Computed values

Q: What does r²SCAN+rVV10 give for the silver aluminum telluride Ag<sub>3</sub>AlTe<sub>3</sub> (C222<sub>1</sub>, no. 20)?
A: The volume is 27.8 Å³/atom.

Q: What does r²SCAN+U give for the magnesium titanium vanadium oxide MgTiVO<sub>4</sub> (P4<sub>1</sub>22, no. 91)?
A: The volume is 10.9 Å³/atom.

Task: estimate the vdW-DF-cx result for Re2PS4I2 (P-1).
Answer: volume 27.5 Å³/atom

Q: What does r²SCAN give for PbGdFeTiO6 (Pc)?
A: The volume is 11.9 Å³/atom.

Task: estimate the r²SCAN+rVV10 result for the potassium lithium bromide K<sub>3</sub>LiBr<sub>4</sub> (R-3c, no. 167).
Answer: volume 32.2 Å³/atom

Task: estimate the r²SCAN+rVV10 result for Cd<sub>4</sub>K<sub>10</sub>Si<sub>4</sub>O<sub>17</sub> (R3c, no. 161).
Answer: volume 16.2 Å³/atom

Q: What does r²SCAN+rVV10 give for GaLiGe<sub>2</sub>Si<sub>5</sub>As<sub>2</sub> (P3m1, no. 156)?
A: The volume is 21.1 Å³/atom.

Task: estimate the r²SCAN result for Nb<sub>2</sub>TiHfO<sub>6</sub>N<sub>2</sub> (P-1, no. 2).
Answer: volume 10.8 Å³/atom

Q: What does PBE0 give for bismuth orthoborate (P2<sub>1</sub>/c, no. 14)?
A: The volume is 13.3 Å³/atom.
In experiments on it, the volume is 13.07 Å³/atom (diffraction).

Task: estimate the HSE06 result for Na5SrNbP4 (Cmc21).
Answer: volume 25.1 Å³/atom

Task: estimate the r²SCAN result for LiCa<sub>2</sub>Al intermetallic (Fm-3m, no. 225).
Answer: volume 27.6 Å³/atom

Q: What does r²SCAN+rVV10 give for 2H-LiTaSe2 (P63/mmc)?
A: The volume is 17.8 Å³/atom.

Task: estimate the r²SCAN+rVV10 result for CoScO3 (R3c).
Answer: volume 9.7 Å³/atom

Q: What does HSE06 give for PbBiCuTe3 (Pnma)?
A: The volume is 30.8 Å³/atom.

Q: What does r²SCAN give for the cadmium hafnium nitride CdHf<sub>3</sub>N<sub>4</sub> (Pm-3m, no. 221)?
A: The volume is 12.0 Å³/atom.

Task: estimate the r²SCAN+rVV10 result for K6InO3 (C2/m).
Answer: volume 36.1 Å³/atom